Calculations on CsCl-type HgLa (Pm3̄m) with PBE yield a calculated density of 9.385 g cm⁻³, a nearest-neighbor distance averaged over all atoms of 3.392 angstrom, a unit-cell parameter a of 3.916 angstrom and a mean La-site bond distance (CN = 8) of 3.392 angstrom. Experimentally, HgLa (Pm-3m) has a = 3.845 Å (CsCl type, 298 K). With PBEsol, we obtain for cubic NbSrO₃ a calculated density of 5.874 g cm⁻³, a nearest-neighbor distance averaged over all atoms of 2.172 angstrom, a unit-cell parameter a of 4.012 angstrom and a mean Nb-site bond distance (CN = 6) of 2.006 angstrom. In the lab, NbSrO3 (Pm-3m) shows a = 4.02 Å (cubic perovskite). With PBEsol, we obtain for Co₄CdO₅ (Cm) a calculated density of 6.198 g cm⁻³, a nearest-neighbor distance averaged over all atoms of 1.923 angstrom, a unit-cell parameter a of 10.52 angstrom, a cell length b of 3.173 angstrom, a unit-cell parameter c of 7.844 angstrom and a conventional unit cell angle β of 118.8 degrees. With LDA, we obtain for gold (Fm3̄m) a calculated density of 19.80 g cm⁻³, a nearest-neighbor distance averaged over all atoms of 2.859 angstrom, a unit-cell parameter a of 4.043 angstrom and a mean Au-site bond distance (CN = 12) of 2.859 angstrom. In experiments on it, the density is 19.32 g/cm³ (cast) and a = 4.07 Å (cubic). Calculations on Fe₄SrBaSe₆ (Amm2) (spins alternating (100) planes) with PBE yield a calculated density of 5.316 g cm⁻³ and a nearest-neighbor distance averaged over all atoms of 2.526 angstrom. Calculations on NbTa₂C₃ (Pmc2₁) with PBE yield a calculated density of 11.20 g cm⁻³, a nearest-neighbor distance averaged over all atoms of 2.160 angstrom, a unit-cell parameter a of 3.031 angstrom, a cell length b of 9.298 angstrom, a unit-cell parameter c of 5.164 angstrom and a mean C-site bond distance (CN = 5) of 2.206 angstrom. Calculations on full-Heusler GaFeCo₂ with PBEsol yield a calculated density of 9.029 g cm⁻³, a nearest-neighbor distance averaged over all atoms of 2.441 angstrom, a unit-cell parameter a of 5.637 angstrom and a mean Fe-site bond distance (CN = 8) of 2.441 angstrom. As measured, it has a = 5.737 Å (L2_1). With PBEsol, we obtain for Sn₂CaPbO₆ (P4/mmm) a calculated density of 7.311 g cm⁻³, a nearest-neighbor distance averaged over all atoms of 2.179 angstrom, a unit-cell parameter a of 4.040 angstrom, a unit-cell parameter c of 8.082 angstrom and a mean Pb-site bond distance (CN = 12) of 2.891 angstrom. Calculations on AgRb₅Te₃ (P6̄2m) with PBEsol yield a calculated density of 3.579 g cm⁻³, a nearest-neighbor distance averaged over all atoms of 3.206 angstrom, a unit-cell parameter a of 9.688 angstrom, a unit-cell parameter c of 5.240 angstrom and a mean radius of the first coordination shell around the rubidium site of 3.635 angstrom. With PBEsol, we obtain for AlY₄N₅ (R3̄m) a calculated density of 5.736 g cm⁻³, a nearest-neighbor distance averaged over all atoms of 2.342 angstrom, a unit-cell parameter a of 3.348 angstrom, a unit-cell parameter c of 40.50 angstrom and a mean Y-site bond distance (CN = 6) of 2.394 angstrom. With PBE, we obtain for A15 Ta₃Si (+1.5% uniaxial strain along [110]) a calculated density of 14.00 g cm⁻³, a nearest-neighbor distance averaged over all atoms of 2.638 angstrom, a minimum first-shell coordination distance d_min of Ta of 2.556 angstrom, a largest Ta–ligand distance in the first coordination shell of 3.178 angstrom and an average lateral strain of -0.480 %. As measured, unstrained Ta3Si (PTi3 type, P42/n) has a density of 14.11 g/cm³. With r²SCAN, we obtain for SrHg2As2 (P-3m1) a calculated density of 8.041 g cm⁻³, a nearest-neighbor distance averaged over all atoms of 2.806 angstrom, a unit-cell parameter a of 4.519 angstrom, a unit-cell parameter c of 7.456 angstrom and a mean Hg-site bond distance (CN = 4) of 2.779 angstrom.